DFT results

Q: What does CAM-B3LYP give for orthorhombic SiP (remark: doubtful: the k-mesh, or the interpolation on it, may be too coarse)?
A: The calculated smallest direct gap is 5.719 eV.
Experimentally, it has a band gap of 1.71 eV.

Task: estimate the MACE-MPA-0 (machine-learned potential) result for orthorhombic V-Al-Fe compound V2Al5Fe [Cmmm, orthorhombic] (remark: without LO-TO splitting).
Answer: top optical phonon 330 cm⁻¹

Q: What does HSE06 give for rhombohedral B2PAs [R3m, rhombohedral] ((10-10) plane strained biaxially by -1.2%)?
A: The mean electron mass is 0.29 electron masses.

Task: estimate the AM05 result for tetragonal Cs2MgH4 (cesium magnesium hydride) [I4/mmm, tetragonal].
Answer: shear modulus (Hill average) 12.67 GPa, Young's modulus (Hill average) 29.65 GPa, elastic constant C11 38.54 GPa, elastic constant C12 9.89 GPa and elastic constant C13 5.34 GPa